Benchmark for rhombohedral MoS2

Lattice constant a. Calculations give 3.171 Å with r2SCAN+D3(BJ), 3.152 Å with PBE+D3(BJ), 3.136 Å with HSE06+D3, 3.175 Å with r2SCAN+rVV10, 3.217 Å with rVV10 and 3.171 Å with rev-vdW-DF2. Experiment gives 3.163 Å (3R, single crystal).

Bulk modulus. Calculations give 67.44 GPa with LDA, 62.85 GPa with PBE+D3(BJ), 58 GPa with r2SCAN+rVV10, 55 GPa with r2SCAN+D4, 59.81 GPa with PET-MAD-S 1.6+D3(BJ) (machine-learned potential) and 66.55 GPa with SevenNet-l3i5+D3(BJ) (machine-learned potential). In the lab it is 49 GPa (3-layer polytype, powder, 300 K, synchrotron X-ray diffraction).

Lattice constant c. Calculations give 18.41 Å with r2SCAN+D3(BJ), 17.96 Å with PBE+D3(BJ), 18.54 Å with r2SCAN+rVV10, 18.44 Å with rev-vdW-DF2, 18.64 Å with HSE06+D3 and 18.48 Å with rVV10. Measurements give 18.45 Å (rhombohedral).

Volume. Calculations give 17.33 Å³/atom with vdW-DF-C09, 17.81 Å³/atom with r2SCAN+D3(BJ), 16.83 Å³/atom with LDA, 16.9 Å³/atom with LDA+SOC, 16.57 Å³/atom with HSE06+D3(BJ), 17.17 Å³/atom with PBE+D3(BJ), 16.58 Å³/atom with HSE06+D3, 17.53 Å³/atom with vdW-DF-cx, 17.69 Å³/atom with vdW-DF3-opt2, 17.45 Å³/atom with PET-OMat-S+D3(BJ) (machine-learned potential), 18.38 Å³/atom with optB88-vdW, 18.12 Å³/atom with r2SCAN+D4, 17.51 Å³/atom with MACE-MPA-0+D3(BJ) (machine-learned potential) and 17.13 Å³/atom with SevenNet-0+D3(BJ) (machine-learned potential). Experiment gives 17.61 Å³/atom (diffraction).

Density. Calculations give 4.965 g/cm³ with r2SCAN+D3(BJ), 4.89 g/cm³ with r2SCAN+D4, 5.16 g/cm³ with PBE+D3(BJ), 5.34 g/cm³ with HSE06+D3, 4.8 g/cm³ with rVV10, 4.964 g/cm³ with rev-vdW-DF2, 4.91 g/cm³ with r2SCAN+rVV10, 5.06 g/cm³ with vdW-DF-cx and 5.01 g/cm³ with vdW-DF3-opt2. Measurements give 5.0098 g/cm³ (3R, single crystal).

C44. Calculations give 16.1 GPa with r2SCAN+rVV10, 25.34 GPa with LDA, 15.6 GPa with r2SCAN+rVV10 and r2SCAN, 23.47 GPa with PBE+D3(BJ), 16.29 GPa with PET-MAD-S 1.6+D3(BJ) (machine-learned potential) and 13.27 GPa with SevenNet-l3i5+D3(BJ) (machine-learned potential). In the lab it is 16.9 GPa (3-layer polytype, Raman interlayer shear modes).